First-principles data

When tetragonal InY$_2$Zn [I4/mmm, no. 139] is calculated with DFT-PBEsol, the lattice constant a is 5.123 Å, the lattice constant c is 7.263 Å, the density is 6.238 g/cm³, the mean distance to the nearest neighbour is 3.140 Å and the mean distance from Y to its 8 nearest neighbours is 3.140 Å. When orthorhombic Al$_2$NiRh [Cmmm, no. 65] is calculated with HSE03 (remark: doubtful: it relaxed to a cell whose proportions differ from the given one's by over 8%; without LO-TO splitting), the highest zone-center phonon frequency is 378 cm⁻¹. When tetragonal Ca$_2$CuGe$_2$Ni [P$\bar{4}$m2, no. 115] is calculated with PET-OMat-S (machine-learned potential), the formation energy is -0.49 eV per atom. We ran MS-PBEl on rhombohedral BaSnO$_3$ (barium metastannate) [R$\bar{3}$c, no. 167] and found that its volume is 14.4 Å³ per atom. Experiment gives BaSnO3 (Pm-3m) a volume of 13.87 Å³/atom (diffraction). When tetragonal CdMg$_2$S$_4$Zn [I$\bar{4}$2m, no. 121] is calculated with DFT-r2SCAN (remark: without LO-TO splitting), the highest zone-center phonon frequency is 348 cm⁻¹. When monoclinic Mg$_2$V$_2$O$_7$ (magnesium pyrovanadate) [C2/m, no. 12] is calculated with DFT-PBEsol, the lowest optical phonon at the zone centre (negative if imaginary) is 75.41 cm⁻¹, the mean electronic relative permittivity is 4.416 and the long-wavelength refractive index (mean over directions) is 2.101. We ran DFT-PBEsol on orthorhombic zinc germanium dinitride (ε_[100] = -1%, uniaxial) and found that its lowest optical phonon at the zone centre (negative if imaginary) is 126.7 cm⁻¹, its mean electronic relative permittivity is 6.042 and its long-wavelength refractive index (mean over directions) is 2.458. As measured, ZnGeN2 (Pna21) has a refractive index of 2.34 (film, at 632.8 nm, in the basal plane, TM guided mode, assumed to be n_y). When Sc2InGaO6 [P-3m1] (at 6 GPa) is calculated with r²SCAN+D3(BJ), the volume is 11.7 Å³ per atom. When trigonal AgAl$_2$Au$_2$Sr [P$\bar{3}$m1, no. 164] is calculated with DFT-PBEsol (remark: without LO-TO splitting), the highest zone-center phonon frequency is 279 cm⁻¹. We ran SevenNet-0 (machine-learned potential) on orthorhombic AlAs$_2$B$_4$Sb$_3$ [Imm2, no. 44] and found that its lowest optical phonon at the zone centre (negative if imaginary) is 67.90 cm⁻¹. When B2 MnPd [Pm-3m] (-2% biaxial strain in the (110) plane) is calculated with DFT-r2SCAN (remark: not the ground state), the density of states within about 0.2 eV of the Fermi level is 0.454 states/eV per atom, the spin polarisation near the Fermi level is -40.68 %, the largest spin moment on one atom is 4.206 μB and the mean in-plane stress, positive in tension is -4.317 GPa. In the lab, unstrained MnPd (P4/mmm) shows an ordered moment of 4.4 μB (for Mn, neutron diffraction). We ran DFT-HSE06 on Cs4ClBr3 [Pm-3m] and found that its volume is 48.3 Å³ per atom. When trigonal GeSi$_2$ [P$\bar{3}$m1, no. 164] (ε$_{biax}$ = -3% in the (0001) plane) is calculated with DFT-PBEsol, the energy relative to the unstrained cell is 25.63 meV/atom and the mean in-plane stress, positive in tension is -6.800 GPa. When cubic HRb$_3$Te [Pm$\bar{3}$m, no. 221] is calculated with DFT-PBEsol, the lowest optical phonon at the zone centre (negative if imaginary) is 40.61 cm⁻¹, the mean electronic relative permittivity is 4.052, the long-wavelength refractive index (mean over directions) is 2.013 and the birefringence (extraordinary less ordinary index) is 0.000. When YCuAu2 [P4/mmm] is calculated with DFT-r2SCAN, the formation energy is -0.40 eV per atom. When AlNiP [P63/mmc] (on the lattice of MgNiP) is calculated with LDA (VWN), the net magnetic moment is 0.00 μB per atom. When IrCu [Pm-3m] is calculated with vdW-DF2, the density of states within about 0.2 eV of the Fermi level is 2.078 states/eV per atom, the mean Fermi velocity is 2.742 10⁵ m/s, the elastic constant C11 is 172.5 GPa, the elastic constant C12 is 172.9 GPa and the elastic constant C44 is 91.43 GPa. We ran LMBJ on KInS2 [I-4m2] and found that its mean electron effective mass is 0.38 electron masses. When WMoRh2 [Pmm2] is calculated with DFT-PBEsol, the longitudinal speed of sound in a polycrystal is 6.071 km/s, the transverse speed of sound in a polycrystal is 3.346 km/s and the elastic Debye temperature is 456.9 K. When tetragonal Al$_2$N$_3$Sc [I$\bar{4}$m2, no. 119] (ε_[100] = -0.75%, uniaxial) is calculated with DFT-PBEsol, the energy relative to the unstrained cell is 0.520 meV/atom and the uniaxial stress, positive in tension is -1.801 GPa. We ran r²SCAN+D3(BJ) on tetragonal BiMoSb [I4/mmm, no. 139] (ε$_{biax}$ = +1.5% in the (001) plane) and found that its strain normal to the (001) plane is -2.008 %. When tetragonal Ge$_3$RhSr [I4mm, no. 107] is calculated with DFT-HSE06, the formation energy is -0.64 eV per atom. We ran DFT-PBEsol on monoclinic AuK$_2$LiS$_2$ [C2/m, no. 12] and found that its bulk modulus is 17 GPa. When Mg2V2I3Br5 [Cm] is calculated with rVV10 (remark: not the ground state), the bulk modulus is 22 GPa. When monoclinic Al$_4$La$_4$SSe [C2/m, no. 12] is calculated with r²SCAN+rVV10, the density of states within about 0.2 eV of the Fermi level is 0.384 states/eV per atom. When orthorhombic AgCu$_2$Pt [Cmmm, no. 65] is calculated with HISS, the density of states within about 0.2 eV of the Fermi level is 0.195 states/eV per atom and the mean Fermi velocity is 11.19 10⁵ m/s. We ran DFT-r2SCAN on orthorhombic HfIn$_5$ [Cmmm, no. 65] and found that its lowest optical phonon at the zone centre (negative if imaginary) is 32.21 cm⁻¹. We ran DFT-r2SCAN on NaRb2TlF6 [R-3] (-2.25% biaxial strain in the (0001) plane, other dimensions held) (remark: without LO-TO splitting) and found that its highest zone-center phonon frequency is 513 cm⁻¹. When Cs2SrMg2S4 [C2/m] is calculated with SevenNet-l3i5 (machine-learned potential), the bulk modulus is 24 GPa. We ran DFT-r2SCAN on rhombohedral CaIrLa$_2$ [R$\bar{3}$m, no. 166] (remark: without LO-TO splitting) and found that its highest zone-center phonon frequency is 134 cm⁻¹. When tetragonal AgCd [I4$_1$/amd, no. 141] is calculated with PBEsol+D3(BJ), the density of states within about 0.2 eV of the Fermi level is 0.265 states/eV per atom. We ran DFT-PBEsol on tetragonal Y$_2$O$_2$Te (yttrium oxytelluride) [I4/mmm, no. 139] (remark: without LO-TO splitting) and found that its highest zone-center phonon frequency is 518 cm⁻¹.